{"formula": "orthorhombic tridymite (SiO2)", "sg": "C2221", "xc": "revPBE+D3(BJ)", "theoretical smallest direct gap [eV]": 6.012, "measured": "SiO2 (P42/mnm): optical gap = 8.75 eV (single crystal, 290 K, optical absorption threshold)"}
{"formula": "hexagonal Ge2Sb2Te5", "xc": "HSE06@PBE", "theoretical smallest direct gap [eV]": 0.490, "measured": "optical gap = 0.5 eV (hexagonal)"}
{"formula": "SnBr2", "sg": "Pnma", "xc": "rev-vdW-DF2", "theoretical smallest direct gap [eV]": 2.408, "measured": "band gap = 3.4 eV"}
{"formula": "Ba2ZrTiO6", "sg": "P4/mmm", "case": "at 8 GPa", "xc": "PBEsol", "theoretical smallest direct gap [eV]": 2.358}